Computed values

[MACE-MPA-0 (machine-learned potential)] CaBi₃ (#221): ΔE_f = -0.4 eV atom⁻¹
[LDA] Ge₅Si₃ (#8), (001) in-plane biaxial strain of +1%: volume per atom = 22 Å3/atom
[LDA] CuAu-ordered AlGaN₂: volume per atom = 11 Å3/atom
[GGA-PBEsol] HfMoFe₂Sb₂ (#160), under biaxial strain of +1.5% in the (0001) plane, other dimensions fixed: strain-induced change in total energy = 8.790 meV atom⁻¹, mean in-plane stress σ_∥ (positive = tensile) = 5.457 GPa
[r²SCAN] Pt₃CoGeSi₃ (#6), (001) in-plane biaxial strain of -0.5%: electronic density of states near the Fermi level (within about 0.2 eV) = 0.272 states/eV per atom, strain-induced change in total energy = 0.776 meV atom⁻¹, mean in-plane stress σ_∥ (positive = tensile) = -1.618 GPa
[GGA-PBE] CuGe₂N₃ (#36), (001) in-plane biaxial strain of -2.4%: lattice constant a = 9.383 Å, b = 5.421 Å, c-axis lattice parameter = 5.314 Å, D_calc = 6.164 g cm⁻³, mean distance to the closest neighbouring atom = 1.879 Å, distance from copper to the closest atom in its first coordination shell = 2.014 Å
[PBE+D3(BJ)] SbB5N6 (P-6m2): calculated E_g = 0.0 eV
[PBE+D3(BJ)] InGaSeTe (#160): ΔE_f = -0.3 eV atom⁻¹
[PBEsol+D3] Li₆S₂HI (#5), (001) in-plane biaxial strain of -1.5%: volume per atom = 17 Å3/atom
[MACE-MPA-0 (machine-learned potential)] Ag2NbOsO6 (R-3) (remark: without LO-TO splitting): top zone-centre optical mode = 786 cm⁻¹
[GGA-PBEsol] AuAg₂ (#164): volume per atom = 17 Å3/atom
[GGA-PBEsol] L12 Au₃Ni, at p = 8 GPa: volume per atom = 15 Å3/atom
[GGA-PBE] Cd4SSeTe2 (Pm), at 1 GPa (remark: doubtful): m_h* (harmonic average over directions) = 0.454 m_e
[GGA-PBEsol] Co2NiCu (Cm): magnetic moment = 0.9 Bohr magnetons per atom
[GGA-PBE] LaScAl₂O₆ (#155): ΔE_f = -3.1 eV atom⁻¹
[GGA-PBE] TiWAl₂Ru₂ (#44), keeping the TiWAl₂Co₂ lattice: electronic density of states near the Fermi level (within about 0.2 eV) = 1.012 states/eV per atom
[GGA-PBEsol] Ta₃NbO₁₀ (#6), (100) in-plane biaxial strain of +4.5%: volume per atom = 15 Å3/atom
[rev-vdW-DF2] Hf₄ZrN₅ (#166), at p = 6 GPa: volume per atom = 11 Å3/atom
[rSCAN] HfZr₃N₄ (#164), P-3m1-type order, 25% pairs of dissimilar atoms (remark: doubtful: it includes the strain energy of another functional's geometry): energy difference ΔE with respect to the P-6m2 ordered configuration = 0.044 meV atom⁻¹
[LAK] CuSbBiS (#129), at p = 3 GPa: electronic density of states near the Fermi level (within about 0.2 eV) = 0.411 states/eV per atom
[GGA-PBEsol] bcc molybdenum: volume per atom = 15 Å3/atom; vs experiment: volume 15.59 Å³/atom (diffraction)
[PET-OMAD-S (machine-learned potential)] Hg₃Zn₃SeTe₅ (#156), (0001) in-plane biaxial strain of +1.5%: volume per atom = 31 Å3/atom
[r²SCAN] ZrZn (Pm-3m): volume per atom = 18 Å3/atom; vs experiment: volume 18.56 Å³/atom (diffraction)
[GGA-PBEsol] W₃MoIr₂Cu₂ (#6), (010) in-plane biaxial strain of -3%: calculated E_g = 0.0 eV
[GGA-PBE] CsLiCuF4 (P4/mmm): magnetic moment = 0.1 Bohr magnetons per atom
[HSE06@PBE] AgInPCl (P3m1), +4.5% biaxial strain in the (10-10) plane, other dimensions held: calculated lowest direct bandgap = 1.202 eV
[PBE+U] AgFeZn₂F₇ (#74): lattice constant a = 7.133 Å, b = 7.518 Å, c-axis lattice parameter = 10.76 Å
[PET-OMAD-S+D3(BJ) (machine-learned potential)] ScGaAs2 (P3m1): ΔE_f = -0.5 eV atom⁻¹
[GGA-PBE] TaSTe (P-6m2): electronic density of states near the Fermi level (within about 0.2 eV) = 1.112 states/eV per atom
[GGA-PBEsol] W₄MoN₅ (#38), uniaxially strained by +2% along [010], zero transverse strain: electronic density of states near the Fermi level (within about 0.2 eV) = 0.540 states/eV per atom
[vdW-DF-C09] Ti₃NiSi₈ (#221) (remark: without LO-TO splitting): top zone-centre optical mode = 420 cm⁻¹
[GGA-PBEsol] tetragonal barium metatitanate, (001) in-plane biaxial strain of +1% (remark: without LO-TO splitting): top zone-centre optical mode = 501 cm⁻¹; vs experiment: unstrained BaTiO3 (tetragonal perovskite, P4mm): highest zone-centre phonon 520 cm⁻¹ (powder, 300 K, Raman spectroscopy)